Simulation summary

DFT (PBE) gives SnPbZr2O6 (Pmm2) (-0.75% uniaxial strain along [010]) a lattice parameter a of 4.131 angstrom, a cell length b of 8.242 angstrom, a lattice constant c of 4.372 angstrom, a crystal density of 6.742 g/cm³, a mean NN distance of 2.126 angstrom and a distance from zirconium to the closest atom in its first coordination shell of 1.961 angstrom. DFT (PBEsol) gives RbPb2I5 (I4/mcm) (+2.25% biaxial strain in the (110) plane) a lattice parameter a of 8.922 angstrom, a lattice constant c of 15.79 angstrom, a crystal density of 5.995 g/cm³, a mean NN distance of 3.241 angstrom, a distance from lead to the closest atom in its first coordination shell of 3.115 angstrom and a maximum distance from Pb to its first-shell neighbors of 3.533 angstrom. rev-vdW-DF2 predicts that monoclinic ordered SnS₀.₇₅Se₁.₂₅ (Cm, monoclinic) has a lattice parameter a of 24.94 angstrom, a cell length b of 3.802 angstrom, a lattice constant c of 6.574 angstrom, a crystal density of 5.333 g/cm³, a mean NN distance of 2.667 angstrom and a β (conventional cell) of 105.2 °. r2SCAN meta-GGA predicts that tetragonal Br1 H5 Sn2 Tl2 (P4/mmm, tetragonal) (at 1 GPa) has a lattice parameter a of 4.387 angstrom, a lattice constant c of 10.23 angstrom, a crystal density of 6.166 g/cm³, a mean NN distance of 2.372 angstrom and a mean first-shell distance ⟨R⟩ for the Tl site of 2.980 angstrom. DFT (PBE) predicts that monoclinic Co1 Ir2 Ni5 Si8 (Pm, monoclinic) (+4.5% biaxial strain in the (001) plane) has a lattice parameter a of 5.497 angstrom, a cell length b of 3.489 angstrom, a lattice constant c of 11.17 angstrom, a crystal density of 7.454 g/cm³, a mean NN distance of 2.329 angstrom and a distance from silicon to the closest atom in its first coordination shell of 2.288 angstrom. DFT (PBE) gives trigonal Hf1 O9 Pb3 Ti2 (P3̄m1, trigonal) a lattice parameter a of 5.700 angstrom, a lattice constant c of 7.069 angstrom, a crystal density of 8.679 g/cm³, a mean NN distance of 2.107 angstrom, a distance from hafnium to the closest atom in its first coordination shell of 2.088 angstrom and a maximum distance from Hf to its first-shell neighbors of 2.088 angstrom. DFT (PBEsol) predicts that tetragonal Bi1 Ga1 Te2 Zr2 (P4̄m2, tetragonal) has a lattice parameter a of 3.999 angstrom, a lattice constant c of 8.661 angstrom, a crystal density of 8.590 g/cm³ and a mean NN distance of 2.948 angstrom. DFT (PBE) gives monoclinic ordered PtGe₀.₂₅Si₀.₇₅ (Pm, monoclinic) (-0.5% biaxial strain in the (001) plane) a lattice parameter a of 5.681 angstrom, a cell length b of 3.633 angstrom, a lattice constant c of 6.078 angstrom, a crystal density of 12.41 g/cm³, a mean NN distance of 2.445 angstrom and a distance from platinum to the closest atom in its first coordination shell of 2.417 angstrom. DFT (PBEsol) gives rhombohedral Cl12 In1 K4 Ta1 (R3̄m, rhombohedral) (-1.5% biaxial strain in the (0001) plane) a lattice parameter a of 6.938 angstrom, a lattice constant c of 35.54 angstrom, a crystal density of 2.951 g/cm³, a mean NN distance of 2.587 angstrom, a distance from tantalum to the closest atom in its first coordination shell of 2.355 angstrom and a maximum distance from Ta to its first-shell neighbors of 2.355 angstrom. rev-vdW-DF2 gives hexagonal Al1 B1 N2 (P6̄m2, hexagonal) a lattice parameter a of 2.875 angstrom, a lattice constant c of 6.906 angstrom, a crystal density of 2.211 g/cm³ and a mean NN distance of 1.660 angstrom. In the lab, Cd1 O3 Sn1 (perovskite type, Pnma) shows a density of 7.615 g/cm³ (X-ray cell volume). DFT (PBEsol) gives monoclinic Cd1 O3 Sn1 (Cm, monoclinic) a lattice parameter a of 14.06 angstrom, a cell length b of 3.220 angstrom, a lattice constant c of 5.544 angstrom, a crystal density of 7.388 g/cm³, a mean NN distance of 2.090 angstrom and a β (conventional cell) of 91.03 °. DFT (PBE) predicts that rhombohedral La4 O12 Zr3 (R3̄, rhombohedral) has a lattice parameter a of 5.858 angstrom, a lattice constant c of 26.95 angstrom, a crystal density of 6.353 g/cm³, a mean NN distance of 2.158 angstrom, a distance from oxygen to the closest atom in its first coordination shell of 2.066 angstrom and a maximum distance from O to its first-shell neighbors of 2.432 angstrom. When AgCl (Fm-3m) at ambient pressure is measured, a = 5.55 Å (298 K) and the density is 5.56 g/cm³ (single crystal, 293 K). r2SCAN meta-GGA gives chlorargyrite (AgCl) (at 1 GPa) a lattice parameter a of 5.507 angstrom, a crystal density of 5.699 g/cm³, a mean NN distance of 2.754 angstrom, a distance from silver to the closest atom in its first coordination shell of 2.754 angstrom, a maximum distance from Ag to its first-shell neighbors of 2.754 angstrom and a relative volume variation of -1.829 %. DFT (PBEsol) gives orthorhombic Cd2 Co3 N2 Ni3 (Pmmm, orthorhombic) (+3% uniaxial strain along [100]) a lattice parameter a of 3.843 angstrom, a cell length b of 3.761 angstrom, a lattice constant c of 7.631 angstrom, a crystal density of 9.118 g/cm³, a mean NN distance of 2.053 angstrom and a distance from nitrogen to the closest atom in its first coordination shell of 1.881 angstrom. Experimentally, Sr2SnS4 (Ama2) has a = 9.977, b = 10.311, c = 7.243 Å (diffraction, on the paper's own axes). Experimentally, unstrained Sr2SnS4 (orthorhombic) has a density of 3.76 g/cm³ (calculated from X-ray cell). DFT (PBEsol) gives Sr2SnS4 (Ama2) (+1.2% biaxial strain in the (010) plane) a lattice parameter a of 10.07 angstrom, a cell length b of 10.15 angstrom, a lattice constant c of 7.295 angstrom, a crystal density of 3.763 g/cm³, a mean NN distance of 2.551 angstrom and a distance from sulfur to the closest atom in its first coordination shell of 2.401 angstrom. DFT (PBEsol) gives monoclinic Nb1 Ni2 Sc1 (Pm, monoclinic) (+2.4% uniaxial strain along [100]) a lattice parameter a of 3.062 angstrom, a cell length b of 4.051 angstrom, a lattice constant c of 5.025 angstrom, a crystal density of 7.135 g/cm³, a mean NN distance of 2.580 angstrom and a distance from scandium to the closest atom in its first coordination shell of 2.583 angstrom.